Relaxed structures from a DFT study of Cr on As's site in As2Se3 (P21/c)

They can include metastable forms and reference structures, such as a clean host or a free molecule. Learned potentials proposed many of the starting structures, and made any amorphous part.

A periodic cell (As23CrSe36, charge -2, atomic moments summing to 2.7 μB), relaxed in r2SCAN+rVV10 with forces of up to 0.17 eV/Å left:
60
Lattice="0 9.9959 0 0.1042 0 12.0943 12.9675 0 0.0064" pbc="T T T"
As 12.353 6.778 0.132
As 3.599 6.691 0.165
As 8.073 6.799 0.158
Se 12.876 8.899 1.129
Se 1.988 1.931 1.203
Se 4.312 8.782 1.161
Se 8.695 8.866 1.191
Se 6.337 1.948 1.445
Se 10.719 1.968 1.531
Se 2.017 5.952 1.781
Se 6.538 5.941 1.854
Se 10.825 5.967 1.882
As 5.877 8.045 2.832
As 1.475 8.299 2.847
As 10.292 8.108 2.864
As 0.625 2.666 3.091
As 4.971 2.945 3.227
As 9.408 2.979 3.351
Se 0.282 0.55 4.076
Se 4.422 0.858 4.292
Se 8.665 0.878 4.319
Se 0.168 7.085 4.542
Se 4.518 7.005 4.578
Se 8.897 7.058 4.591
Se 2.231 3.728 4.651
Se 6.534 3.816 4.868
Se 10.958 3.526 5.071
As 2.729 1.754 5.862
As 7.227 1.81 5.998
As 1.577 8.245 6.166
As 5.934 8.208 6.187
As 10.307 8.264 6.198
As 11.561 1.591 6.57
Se 2.212 6.16 7.187
Se 10.92 6.194 7.231
Se 6.631 6.184 7.259
Se 4.144 2.989 7.475
Se 8.628 3.193 7.618
Se 12.938 3.134 7.668
Se 4.408 9.026 7.898
Se 0.121 9.083 7.925
Se 8.748 9.118 7.894
As 3.763 6.912 8.886
As 8.192 7.005 8.93
As 12.438 6.971 8.945
Cr 11.004 2.375 9.049
As 2.736 2.001 9.201
As 7.2 2.11 9.277
Se 2.231 4.093 10.251
Se 6.588 4.129 10.382
Se 10.805 4.412 10.534
Se 9.119 1.339 10.634
Se 12.672 1.293 10.645
Se 2.387 7.966 10.597
Se 6.753 7.992 10.641
Se 11.05 8.051 10.618
Se 4.426 1.169 10.792
As 0.551 3.163 11.821
As 4.961 3.154 11.991
As 9.416 3.286 12.087

A periodic cell (As23CrSe36, charge -2, atomic moments summing to 3.8 μB), relaxed in r2SCAN+rVV10 with forces of up to 0.12 eV/Å left:
60
Lattice="0 9.9959 0 0.1042 0 12.0943 12.9675 0 0.0064" pbc="T T T"
As 3.68 6.751 0.146
As 8.028 6.789 0.129
As 12.301 6.804 0.102
Se 4.332 8.793 1.219
Se 8.666 8.844 1.188
Se 12.974 8.867 1.165
Se 1.943 1.978 1.385
Se 6.403 1.985 1.44
Se 10.7 2.022 1.51
Se 2.118 5.906 1.816
Se 6.513 5.875 1.844
Se 10.807 5.956 1.849
As 1.541 8.031 2.829
As 5.891 7.968 2.878
As 10.243 8.072 2.855
As 0.651 2.947 3.172
As 5.051 3.021 3.219
As 9.243 3.018 3.202
Se 0.062 0.843 4.175
Se 8.62 0.874 4.208
Se 4.629 0.829 4.449
Se 4.518 6.942 4.601
Se 0.184 6.981 4.571
Se 8.852 7.017 4.571
Se 2.333 3.718 4.76
Se 6.597 3.838 4.84
Se 10.788 3.734 4.894
As 2.882 1.697 5.925
As 7.189 1.702 5.942
As 11.502 1.685 5.959
As 1.601 8.19 6.168
As 5.937 8.205 6.173
As 10.232 8.271 6.172
Se 2.23 6.135 7.244
Se 10.876 6.217 7.241
Se 6.584 6.117 7.318
Se 12.795 2.885 7.523
Se 4.193 2.971 7.559
Se 8.78 3.025 7.586
Se 8.657 9.1 7.815
Se 4.419 9.021 7.873
Se 0.107 9.088 7.877
As 3.806 6.9 8.908
As 8.139 6.929 8.933
As 12.426 6.996 8.918
As 7.28 2.059 9.233
Cr 10.999 2.164 9.168
As 2.759 1.989 9.283
Se 2.147 4.085 10.263
Se 6.646 4.129 10.278
Se 10.89 4.395 10.497
Se 2.425 7.984 10.616
Se 6.728 7.989 10.63
Se 11.044 8.088 10.605
Se 12.754 1.188 10.746
Se 9.075 1.308 10.732
Se 4.413 1.202 10.888
As 0.498 3.129 11.861
As 5.089 3.214 11.987
As 9.435 3.359 12.031

A periodic cell (As23CrSe36, atomic moments summing to 2.7 μB), relaxed in r2SCAN+rVV10:
60
Lattice="0 9.9959 0 0.1042 0 12.0943 12.9675 0 0.0064" pbc="T T T"
As 3.745 6.739 0.143
As 12.445 6.786 0.144
As 8.114 6.743 0.153
Se 0.102 8.867 1.14
Se 4.427 8.786 1.18
Se 8.76 8.809 1.166
Se 1.823 2.03 1.398
Se 6.307 1.946 1.459
Se 10.65 2.054 1.509
Se 6.588 5.897 1.861
Se 10.943 5.942 1.881
Se 2.197 5.96 1.86
As 1.64 8.095 2.849
As 5.987 8.008 2.859
As 10.337 8.065 2.851
As 4.916 2.963 3.225
As 9.163 3.037 3.191
As 0.541 3.053 3.188
Se 8.57 0.885 4.147
Se 12.949 0.937 4.206
Se 4.342 0.862 4.268
Se 4.595 6.987 4.587
Se 8.952 7.031 4.583
Se 0.242 7.051 4.565
Se 2.228 3.801 4.781
Se 6.471 3.777 4.898
Se 10.666 3.777 4.92
As 7.149 1.704 5.912
As 11.374 1.709 5.915
As 2.757 1.772 5.917
As 1.647 8.242 6.191
As 5.998 8.196 6.195
As 10.372 8.224 6.186
Se 2.288 6.169 7.214
Se 6.708 6.162 7.246
Se 11.002 6.172 7.24
Se 12.672 2.864 7.575
Se 4.149 2.951 7.56
Se 8.624 2.956 7.567
Se 4.493 9.037 7.912
Se 0.166 9.091 7.932
Se 8.825 9.093 7.884
As 3.859 6.918 8.892
As 8.26 6.974 8.917
As 12.552 6.962 8.926
Cr 10.987 2.154 9.216
As 7.188 1.936 9.259
As 2.704 1.968 9.266
Se 6.577 4.018 10.282
Se 2.111 4.074 10.26
Se 10.761 4.277 10.334
Se 2.481 7.971 10.612
Se 6.823 7.955 10.633
Se 11.129 7.978 10.629
Se 9.072 1.236 10.7
Se 12.635 1.282 10.796
Se 4.304 1.167 10.911
As 0.477 3.244 11.893
As 5.003 3.188 11.975
As 9.356 3.285 12.008

A periodic cell (As23CrSe36, atomic moments summing to 4 μB), relaxed in r2SCAN+rVV10:
60
Lattice="0 9.9959 0 0.1042 0 12.0943 12.9675 0 0.0064" pbc="T T T"
As 3.737 6.745 0.128
As 8.12 6.801 0.147
As 12.368 6.778 0.107
Se 0.065 8.842 1.121
Se 4.393 8.794 1.184
Se 8.741 8.852 1.207
Se 1.805 1.978 1.351
Se 6.318 1.972 1.485
Se 10.68 2.047 1.507
Se 2.173 5.93 1.808
Se 6.593 5.923 1.844
Se 10.873 5.954 1.857
As 1.619 8.055 2.814
As 5.965 8.013 2.853
As 10.318 8.066 2.87
As 0.517 2.961 3.169
As 4.955 2.978 3.252
As 9.281 3.005 3.261
Se 12.987 0.832 4.197
Se 4.349 0.869 4.25
Se 8.635 0.868 4.204
Se 0.238 6.993 4.536
Se 4.605 6.97 4.591
Se 8.935 7 4.588
Se 2.17 3.784 4.775
Se 6.535 3.766 4.918
Se 10.803 3.701 5.003
As 2.771 1.763 5.897
As 11.459 1.592 5.977
As 7.21 1.698 5.952
As 1.663 8.177 6.145
As 6.01 8.194 6.184
As 10.355 8.197 6.186
Se 2.29 6.132 7.222
Se 6.715 6.181 7.271
Se 10.969 6.16 7.277
Se 4.192 2.97 7.509
Se 8.664 3.022 7.637
Se 12.67 2.8 7.682
Se 4.48 9.029 7.885
Se 0.173 9.069 7.857
Se 8.846 9.123 7.884
As 3.859 6.922 8.888
As 8.265 7.015 8.935
As 12.521 6.994 8.934
As 2.811 1.934 9.231
Cr 10.698 2.191 9.189
As 7.135 2.035 9.291
Se 2.15 4.028 10.237
Se 6.548 4.12 10.315
Se 12.724 1.257 10.476
Se 10.69 4.425 10.453
Se 2.475 7.977 10.599
Se 6.817 8.012 10.632
Se 11.124 8.086 10.614
Se 8.915 1.305 10.828
Se 4.406 1.172 10.892
As 0.472 3.167 11.797
As 5.004 3.201 11.997
As 9.341 3.392 12.071

A periodic cell (As23CrSe36, charge +2, atomic moments summing to 1.3 μB), relaxed in r2SCAN+rVV10 with forces of up to 0.15 eV/Å left:
60
Lattice="0 9.9959 0 0.1042 0 12.0943 12.9675 0 0.0064" pbc="T T T"
As 12.651 6.709 0.214
As 3.923 6.767 0.195
As 8.283 6.767 0.211
Se 0.282 8.84 1.134
Se 4.603 8.842 1.182
Se 8.97 8.833 1.198
Se 1.616 2.242 1.311
Se 6.144 2.119 1.444
Se 10.463 2.199 1.488
Se 11.108 5.949 1.942
Se 2.417 5.997 1.941
Se 6.75 5.963 1.92
As 1.837 8.141 2.871
As 6.15 8.084 2.889
As 10.546 8.091 2.883
As 0.288 3.109 3.182
As 4.774 3.102 3.219
As 8.972 3.128 3.217
Se 8.364 0.932 4.036
Se 12.767 0.903 4.02
Se 4.192 0.955 4.152
Se 0.438 7.091 4.585
Se 4.754 7.061 4.615
Se 9.141 7.069 4.617
Se 1.935 3.807 4.831
Se 6.333 3.818 4.945
Se 10.514 3.737 4.983
As 11.12 1.515 5.694
As 2.602 1.734 5.835
As 6.971 1.674 5.848
As 10.614 8.145 6.246
As 1.857 8.229 6.232
As 6.168 8.236 6.239
Se 2.53 6.148 7.228
Se 11.243 6.063 7.273
Se 6.908 6.194 7.255
Se 4.006 2.863 7.51
Se 12.384 2.346 7.565
Se 8.455 2.869 7.588
Se 9.091 9.084 7.929
Se 0.351 9.027 7.987
Se 4.671 9.042 7.975
As 4.069 6.914 8.94
As 12.773 6.881 8.956
As 8.448 6.967 8.958
As 2.59 1.843 9.214
As 6.914 1.929 9.246
Cr 10.559 1.998 9.217
Se 1.808 3.974 10.042
Se 6.37 4.06 10.184
Se 10.543 4.201 10.23
Se 2.635 7.932 10.639
Se 11.309 7.826 10.665
Se 6.995 7.937 10.654
Se 12.316 1.153 10.778
Se 8.718 1.262 10.824
Se 4.154 1.207 10.947
As 0.218 3.185 11.696
As 4.825 3.296 11.915
As 9.121 3.38 11.995

A periodic cell (As23CrSe36, charge +2, atomic moments summing to 2.7 μB), relaxed in r2SCAN+rVV10 with forces of up to 0.25 eV/Å left:
60
Lattice="0 9.9959 0 0.1042 0 12.0943 12.9675 0 0.0064" pbc="T T T"
As 3.991 6.741 0.203
As 8.338 6.812 0.23
As 12.722 6.64 0.259
Se 0.377 8.807 1.106
Se 4.641 8.84 1.168
Se 9.05 8.887 1.187
Se 1.591 2.245 1.267
Se 6.1 2.177 1.473
Se 10.392 2.205 1.474
Se 2.493 5.969 1.957
Se 6.827 6.018 1.95
Se 11.146 5.971 1.99
As 1.899 8.12 2.868
As 6.208 8.145 2.885
As 10.656 8.171 2.857
As 0.255 3.063 3.134
As 8.977 3.214 3.205
As 4.716 3.153 3.252
Se 12.772 0.855 3.958
Se 8.283 1.034 4.01
Se 4.128 0.995 4.141
Se 0.466 7.099 4.58
Se 4.83 7.117 4.624
Se 9.24 7.263 4.658
Se 1.85 3.8 4.817
Se 10.559 3.705 4.987
Se 6.263 3.877 4.997
As 11.062 1.429 5.576
As 2.526 1.731 5.826
As 6.931 1.738 5.876
As 1.913 8.208 6.223
As 6.206 8.325 6.254
As 10.764 8.272 6.276
Se 2.592 6.118 7.187
Se 11.228 6.14 7.271
Se 7.092 6.322 7.257
Se 3.92 2.86 7.51
Se 12.245 2 7.585
Se 8.425 2.871 7.635
Se 0.46 8.987 8.03
Se 4.674 9.038 7.989
Se 9.211 9.281 7.96
As 12.827 6.815 8.944
As 4.118 6.878 8.915
As 8.57 7.128 8.993
Cr 10.358 1.656 9.197
As 2.526 1.81 9.216
As 6.792 1.998 9.268
Se 1.704 3.9 10.046
Se 10.512 3.986 10.087
Se 6.278 4.139 10.202
Se 2.681 7.861 10.63
Se 11.377 7.721 10.691
Se 7.036 7.99 10.676
Se 12.222 0.98 10.796
Se 4.128 1.214 10.948
Se 8.492 1.256 10.923
As 13.03 3.063 11.66
As 4.757 3.315 11.931
As 9.091 3.415 11.925

A periodic cell (As23CrSe36, charge +2, atomic moments summing to 4 μB), relaxed in r2SCAN+rVV10 with forces of up to 0.17 eV/Å left:
60
Lattice="0 9.9959 0 0.1042 0 12.0943 12.9675 0 0.0064" pbc="T T T"
As 4.01 6.762 0.204
As 8.351 6.809 0.228
As 12.774 6.678 0.263
Se 0.407 8.851 1.107
Se 4.666 8.856 1.176
Se 9.074 8.881 1.183
Se 1.552 2.22 1.281
Se 6.082 2.194 1.474
Se 10.374 2.178 1.477
Se 6.836 6.012 1.942
Se 2.507 5.997 1.954
Se 11.193 5.974 1.969
As 6.234 8.143 2.884
As 1.926 8.15 2.873
As 10.666 8.154 2.862
As 0.23 3.05 3.158
As 8.971 3.196 3.217
As 4.706 3.168 3.264
Se 12.762 0.848 4.004
Se 8.282 1.015 4.018
Se 4.135 0.998 4.144
Se 0.494 7.108 4.573
Se 4.849 7.116 4.619
Se 9.253 7.218 4.639
Se 1.848 3.816 4.81
Se 10.544 3.696 5.001
Se 6.269 3.879 4.998
As 11.075 1.439 5.646
As 2.525 1.747 5.818
As 6.907 1.723 5.864
As 1.93 8.214 6.231
As 6.225 8.321 6.247
As 10.78 8.239 6.258
Se 2.602 6.117 7.19
Se 11.246 6.126 7.279
Se 7.117 6.327 7.262
Se 3.905 2.875 7.516
Se 12.229 2.168 7.619
Se 8.388 2.858 7.638
Se 9.216 9.28 7.935
Se 0.436 8.998 7.997
Se 4.697 9.043 7.982
As 12.865 6.828 8.93
As 4.133 6.885 8.909
As 8.587 7.139 9.002
Cr 10.282 1.627 9.179
As 2.523 1.801 9.21
As 6.745 1.997 9.265
Se 1.64 3.865 10.066
Se 10.498 3.945 10.089
Se 6.256 4.141 10.204
Se 2.699 7.874 10.624
Se 12.217 0.924 10.691
Se 11.414 7.737 10.686
Se 7.05 7.997 10.677
Se 8.44 1.233 10.917
Se 4.113 1.21 10.953
As 12.977 3.019 11.677
As 4.734 3.32 11.933
As 9.074 3.384 11.924

A periodic cell (As23CrSe36, charge +1, atomic moments summing to 1.9 μB), relaxed in r2SCAN+rVV10 with forces of up to 0.16 eV/Å left:
60
Lattice="0 9.9959 0 0.1042 0 12.0943 12.9675 0 0.0064" pbc="T T T"
As 3.755 6.773 0.146
As 8.092 6.76 0.136
As 12.449 6.793 0.157
Se 4.427 8.823 1.176
Se 8.755 8.813 1.161
Se 0.087 8.878 1.153
Se 1.869 2.046 1.47
Se 6.243 1.985 1.452
Se 10.639 2.039 1.514
Se 6.571 5.915 1.847
Se 10.92 5.936 1.862
Se 2.226 5.952 1.863
As 1.66 8.089 2.835
As 10.327 8.054 2.845
As 5.984 8.027 2.851
As 4.851 3.012 3.197
As 9.127 3.016 3.201
As 0.508 3.061 3.227
Se 8.538 0.863 4.146
Se 4.27 0.906 4.234
Se 12.902 0.927 4.216
Se 4.58 7.005 4.571
Se 8.934 7.012 4.565
Se 0.27 7.054 4.559
Se 2.151 3.856 4.824
Se 6.445 3.803 4.852
Se 10.636 3.775 4.914
As 7.078 1.72 5.874
As 11.312 1.686 5.903
As 2.709 1.8 5.9
As 1.676 8.244 6.177
As 5.993 8.212 6.173
As 10.357 8.205 6.163
Se 2.294 6.186 7.24
Se 6.677 6.179 7.242
Se 11.007 6.171 7.233
Se 8.538 2.948 7.5
Se 12.626 2.895 7.555
Se 4.116 2.962 7.552
Se 0.151 9.088 7.909
Se 4.494 9.055 7.897
Se 8.819 9.079 7.864
As 3.872 6.955 8.908
As 8.24 6.975 8.91
As 12.555 6.968 8.923
As 7.186 1.905 9.224
As 2.667 2.014 9.268
Cr 11.14 2.095 9.304
Se 6.607 3.983 10.263
Se 2.059 4.126 10.266
Se 10.85 4.232 10.351
Se 9.136 1.239 10.639
Se 2.479 7.996 10.62
Se 6.819 7.99 10.617
Se 11.131 7.976 10.634
Se 12.798 1.229 10.757
Se 4.244 1.195 10.904
As 4.984 3.224 11.94
As 0.55 3.235 11.959
As 9.378 3.263 11.995

A periodic cell (As23CrSe36, charge +1, atomic moments summing to 1.9 μB), relaxed in r2SCAN+rVV10 with forces of up to 0.13 eV/Å left:
60
Lattice="0 9.9959 0 0.1042 0 12.0943 12.9675 0 0.0064" pbc="T T T"
As 8.067 6.744 0.144
As 3.733 6.777 0.155
As 12.424 6.794 0.163
Se 4.399 8.825 1.19
Se 8.727 8.795 1.173
Se 0.047 8.877 1.173
Se 1.922 2.048 1.48
Se 6.279 1.974 1.45
Se 10.682 2.022 1.514
Se 6.543 5.906 1.857
Se 10.896 5.929 1.868
Se 2.197 5.956 1.868
As 1.63 8.089 2.847
As 5.955 8.019 2.861
As 10.3 8.043 2.859
As 4.882 3.01 3.187
As 9.17 3.004 3.194
As 0.553 3.064 3.234
Se 8.565 0.857 4.142
Se 4.29 0.906 4.227
Se 12.944 0.93 4.222
Se 0.247 7.05 4.574
Se 4.55 7 4.581
Se 8.905 6.99 4.572
Se 6.48 3.784 4.841
Se 2.189 3.861 4.835
Se 10.674 3.769 4.912
As 7.096 1.702 5.87
As 11.345 1.683 5.908
As 2.745 1.802 5.904
As 5.971 8.2 6.18
As 10.325 8.187 6.169
As 1.645 8.253 6.188
Se 10.982 6.159 7.246
Se 2.268 6.201 7.253
Se 6.628 6.159 7.252
Se 8.557 2.929 7.483
Se 4.168 2.964 7.543
Se 12.656 2.895 7.564
Se 0.116 9.087 7.922
Se 4.473 9.056 7.901
Se 8.784 9.054 7.869
As 3.846 6.964 8.923
As 8.2 6.952 8.914
As 12.526 6.966 8.934
As 7.232 1.883 9.22
As 2.72 2.016 9.261
Cr 11.223 2.087 9.347
Se 6.666 3.967 10.255
Se 2.115 4.122 10.274
Se 10.877 4.224 10.36
Se 9.199 1.212 10.62
Se 2.454 8.007 10.636
Se 6.796 7.975 10.627
Se 11.103 7.974 10.644
Se 12.886 1.23 10.778
Se 4.286 1.192 10.901
As 5.036 3.218 11.931
As 0.612 3.245 11.977
As 9.414 3.232 11.994

A periodic cell (As23CrSe36, charge +1, atomic moments summing to 2 μB), relaxed in r2SCAN+rVV10 with forces of up to 0.20 eV/Å left:
60
Lattice="0 9.9959 0 0.1042 0 12.0943 12.9675 0 0.0064" pbc="T T T"
As 3.755 6.76 0.153
As 8.096 6.756 0.151
As 12.443 6.784 0.158
Se 4.426 8.807 1.188
Se 8.759 8.813 1.174
Se 0.085 8.863 1.162
Se 1.862 2.043 1.449
Se 6.273 1.974 1.454
Se 10.657 2.054 1.494
Se 6.576 5.9 1.857
Se 10.921 5.928 1.871
Se 2.216 5.956 1.867
As 1.66 8.089 2.85
As 5.986 8.012 2.86
As 10.327 8.044 2.855
As 4.886 2.994 3.21
As 9.152 3.015 3.201
As 0.526 3.058 3.223
Se 4.302 0.89 4.245
Se 8.565 0.865 4.156
Se 12.926 0.922 4.207
Se 0.264 7.049 4.569
Se 4.589 6.99 4.585
Se 8.938 7.009 4.582
Se 2.182 3.846 4.817
Se 6.489 3.777 4.866
Se 10.664 3.774 4.909
As 7.121 1.697 5.902
As 11.344 1.685 5.902
As 2.726 1.789 5.897
As 1.674 8.234 6.188
As 5.995 8.203 6.186
As 10.365 8.201 6.177
Se 11.013 6.163 7.241
Se 2.28 6.172 7.254
Se 6.686 6.174 7.259
Se 8.586 2.948 7.536
Se 12.658 2.879 7.549
Se 4.126 2.943 7.558
Se 4.491 9.042 7.909
Se 0.157 9.086 7.922
Se 8.828 9.076 7.877
As 3.866 6.941 8.916
As 8.251 6.971 8.926
As 12.556 6.964 8.932
As 7.184 1.919 9.241
As 2.689 1.992 9.281
Cr 11.09 2.092 9.256
Se 2.068 4.114 10.249
Se 6.608 4.01 10.265
Se 10.831 4.235 10.328
Se 2.479 7.986 10.631
Se 6.824 7.983 10.629
Se 11.128 7.973 10.639
Se 9.112 1.241 10.665
Se 12.739 1.234 10.766
Se 4.276 1.174 10.91
As 0.546 3.234 11.933
As 5.003 3.209 11.943
As 9.376 3.283 11.99

A periodic cell (As23CrSe36, atomic moments summing to 2.7 μB), relaxed in r2SCAN+rVV10 with forces of up to 0.28 eV/Å left:
60
Lattice="0 9.9959 0 0.1042 0 12.0943 12.9675 0 0.0064" pbc="T T T"
As 3.926 6.747 0.182
As 12.628 6.689 0.214
As 8.283 6.784 0.19
Se 0.288 8.826 1.114
Se 4.593 8.831 1.165
Se 8.969 8.857 1.168
Se 1.667 2.092 1.374
Se 6.123 2.098 1.468
Se 10.431 2.138 1.479
Se 11.078 5.93 1.935
Se 2.432 5.95 1.925
Se 6.753 5.958 1.896
As 1.821 8.1 2.852
As 6.161 8.084 2.855
As 10.542 8.099 2.853
As 0.337 3.048 3.164
As 8.977 3.136 3.178
As 4.728 3.069 3.251
Se 12.759 0.892 4.093
Se 8.346 0.964 4.063
Se 4.179 0.915 4.19
Se 0.427 7.046 4.568
Se 4.777 7.071 4.598
Se 9.132 7.127 4.596
Se 1.956 3.794 4.834
Se 10.524 3.759 4.913
Se 6.275 3.84 4.967
As 11.148 1.607 5.787
As 2.565 1.72 5.855
As 6.972 1.723 5.883
As 1.83 8.201 6.225
As 10.639 8.21 6.203
As 6.166 8.279 6.216
Se 2.537 6.119 7.196
Se 11.146 6.112 7.245
Se 6.987 6.269 7.237
Se 3.942 2.857 7.54
Se 12.405 2.552 7.578
Se 8.46 2.926 7.592
Se 9.122 9.191 7.9
Se 0.325 8.95 7.977
Se 4.645 9.029 7.952
As 12.738 6.801 8.944
As 4.061 6.887 8.908
As 8.507 7.07 8.951
Cr 10.622 1.895 9.202
As 6.911 1.977 9.243
As 2.529 1.862 9.269
Se 1.871 3.989 10.156
Se 6.345 4.091 10.22
Se 10.576 4.141 10.189
Se 2.632 7.896 10.613
Se 7.005 7.992 10.643
Se 11.327 7.821 10.65
Se 12.388 1.15 10.82
Se 8.672 1.258 10.827
Se 4.169 1.165 10.933
As 0.253 3.164 11.803
As 4.79 3.251 11.931
As 9.152 3.372 11.954

A periodic cell (As47CrSe72, charge -1, atomic moments summing to 3.3 μB), relaxed in r2SCAN+rVV10:
120
Lattice="0.1042 9.9959 12.0943 -0.1042 9.9959 -12.0943 -12.9675 9.9959 -0.0064" pbc="T T T"
Se -2.427 12.038 -10.644
Se -6.446 15.912 -10.25
As -11.389 18.015 -9.252
As -3.83 13.04 -8.913
Se -4.451 10.904 -7.945
Se -13.008 20.882 -7.94
Se -12.784 17.003 -7.517
Se -8.427 16.99 -7.512
Se -6.535 13.792 -7.2
Se -2.27 13.752 -7.222
As -5.836 11.74 -6.164
As -10.31 21.772 -6.181
As -1.574 11.706 -6.149
As -2.7 8.244 -5.908
As -11.388 18.243 -5.923
As -7.027 18.225 -5.918
Se -2.078 6.19 -4.852
Se -10.712 16.192 -4.876
Se -2.084 16.218 -4.856
Se -6.355 16.196 -4.838
Se -0.316 12.923 -4.556
Se -8.845 12.979 -4.595
Se -8.938 22.976 -4.553
Se -4.343 12.995 -4.524
Se -4.218 9.099 -4.185
Se -12.89 19.096 -4.197
Se -8.544 19.083 -4.205
Se -4.244 19.136 -4.22
As -4.833 6.979 -3.184
As -0.495 6.976 -3.194
As -9.147 16.973 -3.202
As -4.782 17.022 -3.179
As -0.539 17.025 -3.172
As -10.246 11.983 -2.867
Cr -2.041 12.17 -2.901
As -5.798 11.994 -2.835
As -10.396 21.976 -2.843
As -5.997 21.985 -2.84
Se -10.817 14.102 -1.866
Se -2.225 4.11 -1.85
Se -6.439 14.072 -1.813
Se -10.967 24.077 -1.84
Se -2.296 14.419 -1.651
Se -6.238 7.998 -1.466
Se -1.917 7.958 -1.473
Se -10.549 17.995 -1.479
Se -6.215 18.01 -1.46
Se -1.904 18.131 -1.468
Se -3.971 11.286 -1.362
Se -0.314 11.186 -1.33
Se -0.045 1.225 -1.176
Se -8.656 11.185 -1.22
Se -8.778 21.191 -1.19
Se -4.405 21.208 -1.185
As -12.597 23.149 -0.221
As -3.739 3.26 -0.133
As -8.015 13.216 -0.138
As -12.341 13.272 -0.146
As -3.666 13.353 -0.07
As -8.133 23.229 -0.125
As -4.833 6.773 0.127
As -0.503 6.781 0.137
As -9.152 16.772 0.127
As -4.802 16.799 0.146
As -0.571 16.779 0.099
As -9.189 26.73 0.131
Se -12.809 18.85 1.137
Se -8.528 8.789 1.183
Se -4.188 8.834 1.159
Se -8.509 18.819 1.185
Se -4.193 18.853 1.217
Se -12.855 28.811 1.185
Se -10.948 12.029 1.43
Se -11.075 21.997 1.416
Se -6.645 11.97 1.464
Se -2.286 12.024 1.512
Se -6.687 22.011 1.457
Se -10.67 15.933 1.845
Se -6.331 15.925 1.849
Se -2.065 15.948 1.845
Se -10.724 25.891 1.826
Se -2.021 5.948 1.86
As -6.945 8.024 2.848
As -2.619 8.07 2.841
As -11.279 18.055 2.836
As -6.943 18.029 2.855
As -2.607 18.063 2.87
As -12.354 13.009 3.182
As -8.064 12.993 3.186
As -3.728 13.017 3.207
As -12.406 23.014 3.159
As -8.027 23.009 3.228
Se -8.658 10.891 4.208
Se -4.33 10.908 4.223
Se -0.021 10.917 4.213
Se -8.608 20.894 4.227
Se -4.006 7.038 4.569
Se -12.681 17.025 4.557
Se -8.343 17.01 4.58
Se -4.008 17.028 4.589
Se -10.758 13.818 4.815
Se -10.802 23.79 4.824
Se -6.505 13.805 4.853
Se -2.193 13.814 4.896
As -5.867 11.763 5.924
As -1.521 11.767 5.935
As -10.159 21.757 5.905
As -2.617 8.271 6.172
As -11.276 18.233 6.164
As -6.951 18.239 6.181
Se -10.672 16.18 7.237
Se -6.291 16.193 7.236
Se -4.485 13.002 7.53
Se -0.114 13.001 7.525
Se -12.78 19.116 7.877
Se -8.475 19.067 7.898
As -9.085 16.95 8.896
As -1.516 11.99 9.25
Se -6.494 14.096 10.264
Se -10.461 17.987 10.626

A periodic cell (As47CrSe72, charge -2, atomic moments summing to 2.7 μB), relaxed in r2SCAN+rVV10:
120
Lattice="0.1042 9.9959 12.0943 -0.1042 9.9959 -12.0943 -12.9675 9.9959 -0.0064" pbc="T T T"
Se -2.396 11.945 -10.627
Se -6.459 15.908 -10.26
As -11.445 18.199 -9.255
As -3.639 12.938 -8.747
Se -12.725 20.493 -8.048
Se -4.412 10.829 -7.835
Se -12.764 17.038 -7.534
Se -8.454 17.017 -7.542
Se -6.551 13.786 -7.248
Se -2.05 13.437 -7.043
As -5.84 11.767 -6.152
As -10.338 21.711 -6.207
As -2.656 8.224 -5.905
As -7.037 18.236 -5.949
As -11.38 18.255 -5.925
As -1.441 11.538 -5.488
Se -2.044 6.154 -4.86
Se -10.698 16.178 -4.908
Se -6.35 16.195 -4.894
Se -2.065 16.207 -4.93
Se -8.84 12.995 -4.648
Se -4.456 13.144 -4.554
Se -8.974 22.97 -4.574
Se -0.16 13.153 -4.378
Se -4.21 9.059 -4.201
Se -12.865 19.052 -4.159
Se -8.534 19.074 -4.212
Se -4.238 19.124 -4.246
As -4.83 6.948 -3.201
As -0.476 6.91 -3.186
As -9.126 16.947 -3.237
As -4.773 17.002 -3.228
As -0.525 16.997 -3.227
Cr -2.042 12.331 -3.014
As -10.214 11.973 -2.914
As -5.855 12.066 -2.879
As -10.425 21.993 -2.862
As -5.994 21.979 -2.827
Se -10.777 14.091 -1.92
Se -2.237 4.081 -1.799
Se -6.449 14.106 -1.784
Se -10.926 24.074 -1.775
Se -2.304 14.399 -1.615
Se -1.91 7.902 -1.481
Se -6.241 7.959 -1.487
Se -3.952 11.281 -1.514
Se -10.528 17.945 -1.498
Se -6.181 17.985 -1.485
Se -1.877 18.09 -1.516
Se -0.421 11.245 -1.402
Se -8.601 11.173 -1.29
Se -12.97 11.218 -1.224
Se -8.792 21.159 -1.221
Se -4.41 21.178 -1.173
As -12.253 13.249 -0.162
As -12.609 23.141 -0.218
As -3.728 3.201 -0.063
As -8.047 13.193 -0.138
As -3.707 13.258 -0.093
As -8.142 23.174 -0.12
As -4.845 6.737 0.112
As -0.503 6.72 0.132
As -9.12 16.734 0.108
As -4.752 16.782 0.122
As -0.498 16.763 0.073
As -9.256 26.68 0.127
Se -8.549 8.771 1.128
Se -4.167 8.81 1.106
Se -12.804 18.809 1.088
Se -8.456 18.79 1.145
Se -4.139 18.832 1.197
Se -12.944 28.834 1.165
Se -10.807 11.982 1.301
Se -11.132 21.91 1.388
Se -6.666 11.951 1.456
Se -2.327 11.964 1.498
Se -6.665 21.976 1.453
Se -10.645 15.912 1.826
Se -6.287 15.9 1.821
Se -2.017 15.921 1.812
Se -10.81 25.916 1.77
Se -2.021 5.91 1.864
As -6.978 8.035 2.802
As -2.62 8.047 2.811
As -11.259 18.043 2.791
As -6.899 18.003 2.827
As -2.538 18.037 2.849
As -12.356 12.645 3.137
As -12.426 22.974 3.132
As -8.09 12.964 3.197
As -3.754 12.987 3.194
As -8.029 22.975 3.197
Se -8.617 10.853 4.226
Se -4.358 10.893 4.234
Se -0.043 10.897 4.223
Se -8.614 20.87 4.217
Se -4.011 7.027 4.539
Se -12.658 17.015 4.512
Se -8.315 16.994 4.548
Se -3.953 17.009 4.581
Se -10.823 13.704 4.74
Se -6.516 13.801 4.848
Se -10.822 23.776 4.782
Se -2.213 13.802 4.873
As -5.887 11.767 5.937
As -1.547 11.765 5.935
As -10.165 21.756 5.881
As -2.62 8.269 6.133
As -11.257 18.222 6.121
As -6.927 18.212 6.164
Se -10.632 16.16 7.167
Se -6.288 16.162 7.217
Se -4.489 13.003 7.539
Se -0.139 13.003 7.518
Se -12.764 19.093 7.832
Se -8.465 19.047 7.868
As -9.089 16.936 8.871
As -1.514 11.984 9.263
Se -6.497 14.077 10.288
Se -10.481 17.971 10.581
